At the GGA-PBEsol level, Sb substituting for Si (site 1 of 2) in CuInSi2O6 (R3) (1 in 8) (remark: doubtful: two programs disagree under PBEsol) shows a computed maximum gap around the Fermi energy of 0.692 eV.
According to sX-LDA, a neutral O interstitial defect in orthorhombic Cd₃S₂Se (Immm) (simulation box of 30 atoms) has a computed maximum gap around the Fermi energy of 1.137 eV and a computed HOMO-LUMO gap of 1.137 eV.
According to r²SCAN, monoclinic Pb₇S₅SeTe (Cm) has a computed maximum gap around the Fermi energy of 0.697 eV and a computed HOMO-LUMO gap of 0.697 eV.
At the GGA-PBEsol level, a neutral vacancy on the Mg sublattice in tetragonal LiMgBN₂ (I4̄m2) (simulation box of 45 atoms) shows a computed maximum gap around the Fermi energy of 2.663 eV and a computed HOMO-LUMO gap of 0.000 eV.
According to DD-RSH-CAM, monoclinic Cs₂Cd₂SPo₂ (C2/m) has a computed maximum gap around the Fermi energy of 2.147 eV and a computed HOMO-LUMO gap of 2.147 eV.
According to HISS, a neutral Na interstitial in NaN3 (R-3m) (32-atom cell) has a computed maximum gap around the Fermi energy of 3.712 eV, a computed HOMO-LUMO gap of 0.535 eV, a net spin magnetic moment per cell of 1 μ_B and a highest spin magnetic moment among all atomic sites of 0.078 μ_B.
According to HSE, Ge substituting for Tl in PdTl2F6 (Fm-3m) (1 in 8) has a computed maximum gap around the Fermi energy of 1.522 eV, a computed HOMO-LUMO gap of 0.155 eV, a net spin magnetic moment per cell of 1 μ_B and a highest spin magnetic moment among all atomic sites of 0.277 μ_B.
At the mBJ level, hexagonal ordered Rb₀.₅K₀.₅ScS₂ (P6̄m2) shows a computed maximum gap around the Fermi energy of 2.783 eV and a computed HOMO-LUMO gap of 2.783 eV.
At the r2SCAN+D3(BJ) level, a substitutional Ga impurity at the Cd site (site 2 of 2) in monoclinic Sc₃Cd₂InO₈ (Cm) (with 25% gallium) shows a computed maximum gap around the Fermi energy of 2.364 eV and a computed HOMO-LUMO gap of 0.000 eV.
At the r²SCAN level, a neutral vacancy on the N sublattice (next to 2 Ga and 2 In) in orthorhombic In₂GaN₃ (C222₁) (simulation box of 24 atoms) shows a computed maximum gap around the Fermi energy of 1.188 eV and a computed HOMO-LUMO gap of 0.000 eV.
At the GGA-PBEsol level, In substituting for Zn in defect chalcopyrite ZnGa2Se4 (I-4) (1 in 5) shows a computed maximum gap around the Fermi energy of 1.269 eV and a computed HOMO-LUMO gap of 0.000 eV. Experimentally, undoped ZnGa2Se4 (defect chalcopyrite, I-4) has a band gap of 2.2 eV (298 K, approximate).
At the HSE level, Au substituting for Sb (5-fold site) in stibnite Sb2S3 (Pnma) (1 in 16) shows a computed maximum gap around the Fermi energy of 0.988 eV and a computed HOMO-LUMO gap of 0.988 eV. Experimentally, undoped Sb2S3 (Pnma) has a band gap of 1.63 eV (300 K, direct).
At the GGA-PBEsol level, a neutral N vacancy (site 1 of 8) in In3GaAl4N8 (Pm) (32-atom cell) shows a computed maximum gap around the Fermi energy of 2.042 eV and a computed HOMO-LUMO gap of 0.000 eV.
According to r²SCAN, a substitutional Zn impurity at the Na site in tetragonal NaBGeO₄ (I4̄) (on 1 of 8 sublattice sites) has a computed maximum gap around the Fermi energy of 4.558 eV and a computed HOMO-LUMO gap of 0.000 eV.
At the r²SCAN level, a neutral O interstitial defect in monoclinic ordered Ga₀.₄Al₀.₆N (C2/m) (simulation box of 40 atoms) shows a computed maximum gap around the Fermi energy of 3.296 eV and a computed HOMO-LUMO gap of 3.296 eV. In experiments on Ga0.4Al0.6N (alloy, P63mc), the band gap is 5.0 eV (film, 10 K, band-edge photoluminescence peak).
At the GGA-PBEsol level, a neutral vacancy on the As sublattice (site 5 of 8) in monoclinic ordered Ga₀.₃₇₅Al₀.₆₂₅As (Pm) (simulation box of 64 atoms) shows a computed maximum gap around the Fermi energy of 0.731 eV and a computed HOMO-LUMO gap of 0.000 eV.
According to AM05, alpha-tin monosulfide (Pnma) has a computed maximum gap around the Fermi energy of 0.921 eV and a computed HOMO-LUMO gap of 0.921 eV. In the lab, it shows a band gap of 1.01 eV (powder, diffuse reflectance spectroscopy).
According to DD-RSH-CAM, CsGaH4 (Pnma) has a computed maximum gap around the Fermi energy of 8.167 eV and a computed HOMO-LUMO gap of 8.167 eV.
According to HSE, a substitutional Ga impurity at the Ge site (site 3 of 12) in monoclinic ordered Ge₀.₇₅Si₀.₂₅ (Pm) (on 1 of 24 sublattice sites) has a computed maximum gap around the Fermi energy of 0.561 eV and a computed HOMO-LUMO gap of 0.000 eV.
At the PBE0 level, Ti2Si5C7 (R3m) shows a computed maximum gap around the Fermi energy of 2.574 eV and a computed HOMO-LUMO gap of 2.574 eV.
At the B1WC level, monoclinic Ga₅Al₂P₄Sb₃ (Cm) shows a computed maximum gap around the Fermi energy of 0.371 eV and a computed HOMO-LUMO gap of 0.371 eV.
According to optB88-vdW, triclinic InAl₅PAs₅ (P1) has a computed maximum gap around the Fermi energy of 1.519 eV and a computed HOMO-LUMO gap of 1.519 eV.
According to DFT-LDA, a substitutional Sb impurity at the Si site in monoclinic ordered SiS₀.₅Se₁.₅ (Cm) (with 8.33% antimony) has a computed maximum gap around the Fermi energy of 1.613 eV and a computed HOMO-LUMO gap of 0.102 eV.
According to HSE, V substituting for Sn in ZnGa2SnN4 (Pmm2) (1 in 4) (remark: doubtful) has a computed maximum gap around the Fermi energy of 1.328 eV.